First-principles data

crystal  space group  case  method  remark  result  expt.
Al1 F6 La1  Fm3̄m, #225  -  PBEsol  -  K0 87 GPa  -
ScRhNiGa  F-43m  -  PBEsol  -  DOS within ~0.2 eV of EF 0.738 states/eV per atom; average band velocity magnitude at EF 3.870 10⁵ m/s; direction-averaged Drude plasma frequency 5.248 eV; ρ0λ averaged over transport directions 8.821 10⁻¹⁶ Ω m²  -
In2ZrBr6  P-3m1  -  HSE06  -  calculated bandgap energy 2.87 eV  -
Sc2CoAl8  P4/mmm  -  r2SCAN  -  formation energy -0.49 eV/atom  -
TaPt  Pmma  +2% uniaxial strain along [001]  PBEsol  -  lowest zone-centre optic mode frequency (negative when imaginary) 65.64 cm-1  -
Al1 La1 Sn1  P6̄m2, #187  -  MS1  doubtful  average band velocity magnitude at EF 3.637 10⁵ m/s  -
Ba4 Hf3 O10  I4/mmm, #139  -  r2SCAN  doubtful: two programs disagree under PBEsol  static εr 31.6  -
Al3 Ni1 Ru2  P3̄m1, #164  -  LDA  without LO-TO splitting  highest-frequency Γ mode without LO–TO splitting 372 cm-1  -
C15 NbCo2  Fd-3m  +3% biaxial strain in the (001) plane  HSE06  -  atomic volume 12.7 Å³/atom  unstrained NbCo2 (Fd-3m): volume = 12.95 Å³/atom (diffraction)
Cd1 Pb3 S5 Sn1  R3m, #160  +0.5% [0001] uniaxial strain  HSE06  -  atomic volume 24.8 Å³/atom  -
YNiHgGe2  I-4m2  +0.75% biaxial strain in the (001) plane  HISS  -  atomic volume 18.5 Å³/atom  -
As1 Ca2 Cl1  P4/mmm, #123  -  r2SCAN  -  cell length a 4.226 Å; c-axis lattice parameter 5.752 Å; calculated density 3.079 g/cc; mean nearest-neighbour (NN) spacing 2.876 Å  -
Cr2 Fe1 Ir9  P3̄m1, #164  -  r2SCAN  -  atomic volume 13.8 Å³/atom  -
Al1 B1 Ga1 Sb3  Imm2, #44  -  LDA  -  atomic volume 24.3 Å³/atom  -
ordered Mg₀.₆Zn₀.₃Cd₀.₁  Cm, #8  -  r2SCAN  -  calculated density 3.781 g/cc; mean nearest-neighbour (NN) spacing 2.685 Å; cell length a 7.157 Å; b-axis lattice constant 7.928 Å; c-axis lattice parameter 7.172 Å; β (conventional cell) 101.3 °  -
Au4 Zr1  I4/m, #87  fixed TiAu₄ cell  HSE06  -  DOS within ~0.2 eV of EF 0.194 states/eV per atom  -
antiperovskite La₃AlC  -  -  mBEEF  -  DOS within ~0.4 eV of EF 0.675 states/eV per atom  -
Bi4 K3 Rb1 Sr4  I4mm, #107  -  PBEsol  doubtful  harmonic mean of the directional hole effective masses 1.080 m_e  -
BiIn2SbTe6  Pm  +3% biaxial strain in the (001) plane, other dimensions held  r2SCAN+D3(BJ)  without LO-TO splitting  highest-frequency Γ mode without LO–TO splitting 152 cm-1  -
α-B  R-3m  -  rSCAN  -  calculated direct band gap 2.068 eV  B (amorphous): smallest direct gap = 1.38 eV (film, from spectral dependence of imaginary permittivity, optical constants)
F6 In1 La1  R3̄, #148  -  PBEsol  doubtful  calculated density 3.625 g/cc; cell length a 6.193 Å; c-axis lattice parameter 15.21 Å  -
C3 Ge1 Mo1 Ti1  P3m1, #156  -1.6% biaxial strain parallel to (0001)  PBEsol  without LO-TO splitting  highest-frequency Γ mode without LO–TO splitting 790 cm-1  -
β-silver cadmium iodide  I4̄2m, #121  -1.2% biaxial strain parallel to (100)  PBEsol  -  lowest zone-centre optic mode frequency (negative when imaginary) 31.80 cm-1; average ε∞ 5.119; polarization-averaged long-wavelength refractive index 2.262  -
ordered In₀.₈Al₀.₂As  I4̄m2, #119  -  MACE-MPA-0+D3(BJ) (machine-learned potential)  -  lowest zone-centre optic mode frequency (negative when imaginary) 45.53 cm-1  -